Computed values

| Compound | Space group | Method | Result | observed |
|---|---|---|---|---|
| FeSi | P6/mmm | hybrid DFT (HSE06) | net magnetic moment 1.10 μB per atom | FeSi (phase not stated): saturation moment per atom = 0.1 μB (5 K, disordered alloy, per Fe atom, magnetisation measurements) |
| Ti₄AlN₃ | P6₃/mmc, No. 194 | PW91 | volume 11.5 Å³ per atom | volume = 11.33 Å³/atom (diffraction) |